DFT (PBEsol) predicts that C₄H₁₄Cl₂CoN₂O₆ [P2₁/c] has an average volume per atom of 9.9 Å3/atom. When it is measured, the volume is 9.65 Å³/atom (293 K, diffraction). r2SCAN+D3(BJ) predicts that HfSn2Se6 [R-3] has an average volume per atom of 26.3 Å3/atom. PET-MAD-S 1.6+D3(BJ) (machine-learned potential) gives Hg₃Bi₂S₂Cl₈ [C2/m] (+0.8% (100) biaxial strain) an average volume per atom of 26.9 Å3/atom. When unstrained Hg3Bi2S2Cl8 (C2/m) is measured, the volume is 26.40 Å³/atom (293 K, diffraction). DFT-LDA predicts that AgCu2AsSe4 [P-42m] has an average volume per atom of 19.2 Å3/atom. MACE-MPA-0 (machine-learned potential) predicts that Ir₃Co [I4/mmm] (under uniaxial strain of +1% in the [001] direction) has an average volume per atom of 13.7 Å3/atom. r2SCAN meta-GGA predicts that Sc₅BiSe₄ [Immm] (-0.5% (001) biaxial strain) has an average volume per atom of 21.6 Å3/atom. HISS predicts that HfFeSi [P4/nmm] has an average volume per atom of 14.9 Å3/atom. DFT (PBEsol) predicts that Hf₂Ti₂BiSb [I4mm] has an average volume per atom of 20.2 Å3/atom. DFT (PBEsol) predicts that Y₅Zn₃ [P6₃/mcm] has an average volume per atom of 24.6 Å3/atom. r2SCAN+D3(BJ) gives NbMo₃Se₇Te [P3m1] an average volume per atom of 21.4 Å3/atom. DFT-LDA predicts that NiGe [I4/mmm] has an average volume per atom of 13.2 Å3/atom. As measured, NiGe (Pnma) has a volume of 13.40 Å³/atom (diffraction). GFN1-xTB (tight binding) predicts that karrooite (MgTi₂O₅) [Cmcm] (-1.6% (010) biaxial strain) has an average volume per atom of 9.8 Å3/atom. In the lab, unstrained MgTi2O5 (Cmcm) shows a volume of 11.37 Å³/atom (diffraction). DFT (PBEsol) predicts that B6As5Sb [Cm] (+2% biaxial strain in the (001) plane) has an average volume per atom of 14.8 Å3/atom. HISS gives VCoGe2 [P4/nmm] (+1% biaxial strain in the (001) plane) an average volume per atom of 13.3 Å3/atom. MACE-MPA-0+D3(BJ) (machine-learned potential) predicts that CO₂ [P4₂/mnm] (initialized in the P41212 phase) (remark: doubtful: it relaxed to a cell whose proportions differ from the given one's by over 8%) has an average volume per atom of 17.1 Å3/atom. When CO2 (Pa-3) is measured, the volume is 14.82 Å³/atom (150 K, diffraction). PET-OMat-S (machine-learned potential) predicts that WCoNi₂ [I4/mmm] has an average volume per atom of 11.8 Å3/atom. optPBE-vdW predicts that Cr3Si-type Mo₃Pt has an average volume per atom of 15.9 Å3/atom. In experiments on Mo3Pt (Pm-3n), the volume is 15.50 Å³/atom (diffraction). r2SCAN meta-GGA predicts that Li₂SiSe₂S [Cmc2₁] has an average volume per atom of 21.7 Å3/atom. DFT (PBEsol) gives Sc4PSeS2 [P2/m] (+1% biaxial strain in the (100) plane) an average volume per atom of 18.2 Å3/atom. PET-OMAD-S (machine-learned potential) predicts that Ta₃Cu₂Al₄ [C2/m] has an average volume per atom of 15.0 Å3/atom. PET-MAD-S 1.6 (machine-learned potential) gives Ni₃Sb₄ [C2/m] (at p = 7.5 GPa) an average volume per atom of 17.3 Å3/atom. DFT (PBEsol) predicts that B2 CoSi (-1.5% (001) biaxial strain) has an average volume per atom of 10.5 Å3/atom. DFT (PBEsol) predicts that HfTi₃CN₂ [P1] (under uniaxial strain of -2.4% in the [100] direction) has an average volume per atom of 11.3 Å3/atom. LAK predicts that Cs3NbO4 [Imm2] has an average volume per atom of 26.1 Å3/atom. DFT (PBEsol) predicts that MgC₂ [P4₂/mnm] (+0.8% (001) biaxial strain) has an average volume per atom of 12.7 Å3/atom. SevenNet-l3i5 (machine-learned potential) gives ordered Ba₀.₅Sr₀.₅In₂O₄ [Pm] an average volume per atom of 15.9 Å3/atom. AM05 predicts that MnWP₂ [P6₃/mmc] has an average volume per atom of 13.1 Å3/atom. r2SCAN meta-GGA gives PdNi₃GeSi₃ [R3] (under uniaxial strain of +2% in the [112̄0] direction) an average volume per atom of 12.4 Å3/atom. DFT (PBEsol) gives Ru₇Al₃ [C2/m] (at p = 8 GPa) an average volume per atom of 13.1 Å3/atom. HSE06 hybrid DFT predicts that K₂HfClBr₅ [I4mm] has an average volume per atom of 33.7 Å3/atom. mBEEF predicts that AgInSe₂ [R3̄m] has an average volume per atom of 22.9 Å3/atom. As measured, AgInSe2 (I-42d) has a volume of 27.27 Å³/atom (diffraction). DFT (PBEsol) predicts that VNbWRu₃ [P4mm] has an average volume per atom of 14.4 Å3/atom.